Calculated properties

compound, symmetry, system, method, remark, energy of formation [eV per atom], observed
nisbite (nickel diantimonide), -, -, SevenNet-l3i5 (machine-learned potential), -, -0.21, "formation enthalpy = -74.1 kJ/mol, or -0.256 eV/atom (ε)"
Pt2Li3AgH4, "C2, monoclinic", -, SCAN, doubtful: it includes the strain energy of another functional's geometry, -0.41, -
Bi2InSbS2Te4, Pm, -, vdW-DF-cx, doubtful: it includes the strain energy of another functional's geometry, -0.30, -
ScNbPTe2, "R3m, rhombohedral", "isolated sheet, 1-layer slab", PET-MAD-S 1.6 (machine-learned potential), doubtful: it includes the strain energy of another functional's geometry, -0.98, -
MgSiSb2, Pna21, -, DFT (PBE), -, -0.04, -
ordered GeS0.5Se0.5, "Pmc21, orthorhombic", "isolated sheet, 1-layer slab", SevenNet-l3i5 (machine-learned potential), doubtful: it includes the strain energy of another functional's geometry, -0.20, -
sodium sulfide (Na2S), "Fm-3m, cubic", -, r2SCAN meta-GGA, doubtful: it includes the strain energy of another functional's geometry, -1.28, formation enthalpy = -364.8 kJ/mol (298 K)
BAl3N4, "Pm, monoclinic", -, PET-OMAD-S (machine-learned potential), -, -1.26, -
HfSn2GeSi2N8, Pm, -, DFT (PBEsol), doubtful, -0.56, -
ScVSi2, "Pmn21, orthorhombic", -, PET-MAD-S 1.6+D3(BJ) (machine-learned potential), -, -0.66, -
TiNi5BSi2, Amm2, -, DFT (PBEsol), -, -0.51, -
CdTiO3, R3c, -, MACE-MPA-0 (machine-learned potential), -, -2.38, CdTiO3 (phase not stated): formation enthalpy = -2.5513 eV/atom (298 K)
WC-type niobium nitride, -, -, DFT (PBEsol), -, -1.37, "NbN (ε, hexagonal, P63/mmc): formation enthalpy = -234 kJ/mol, or -1.21 eV/atom"
magnesium metasilicate (MgSiO3), "C2/m, monoclinic", -, SevenNet-0+D3(BJ) (machine-learned potential), -, -2.89, "MgSiO3 (enstatite, Pbca): formation enthalpy = -1549 kJ/mol, or -3.2109 eV/atom (298 K)"
GeSi2N4, "I-42d, tetragonal", -, MACE-MPA-0 (machine-learned potential), -, -0.70, -
D022 vanadium trialuminide, -, -, DFT (PBE), -, -0.29, "formation enthalpy = -111 kJ/mol (at 298 K, by calorimetry)"
Td-tantalum iridium telluride, -, -, r2SCAN+D3(BJ), -, -0.42, -
YAl2InN4, "Cmmm, orthorhombic", -, DFT (PBE), -, -0.58, -
Ta2NbVSe16, "I422, tetragonal", -, SevenNet-l3i5 (machine-learned potential), -, -0.47, -
SnPb2CdZnSe5, "Cm, monoclinic", -, DFT (PBE), -, -0.47, -
In5GaTe6, -, sheet, SevenNet-0 (machine-learned potential), -, -0.35, -
Ta5NbC6, C2/m, -, PET-OMAD-S (machine-learned potential), -, -0.68, -
3R-gallium selenide, -, -, DFT-LDA, doubtful: it includes the strain energy of another functional's geometry, -0.53, "GaSe (phase not stated): formation enthalpy = -0.7514 eV/atom (single crystal, 298.15 K, combustion and synthesis calorimetry)"
MnCrFe8B4Si2, "I4/m, tetragonal", -, PET-OMat-S (machine-learned potential), -, -0.35, -
cadmium aluminum selenide (CdAl2Se4), "Fd-3m, cubic", -, PET-MAD-S 1.6 (machine-learned potential), -, -0.93, -
Ta3CN2, "Amm2, orthorhombic", -, PET-MAD-S 1.6 (machine-learned potential), -, -1.00, -
RhTe2, Pnnm, -, revPBE, doubtful: it includes the strain energy of another functional's geometry, -0.25, -
ordered WGe0.5Si1.5, "Amm2, orthorhombic", -, DFT (PBEsol), -, -0.32, -
ordered Hf0.75Ti0.25Se2, "C2/m, monoclinic", -, PBE+D3(BJ), -, -1.26, -
LiC12, "P6/mmm, hexagonal", "isolated sheet, 1-layer slab", DFT-LDA, -, -0.01, -
Cs3AgCl4, Pm-3m, -, MACE-MPA-0 (machine-learned potential), -, -1.55, -
CdZn4S4Se, "R3m, rhombohedral", -, DFT (PBE), -, -0.72, -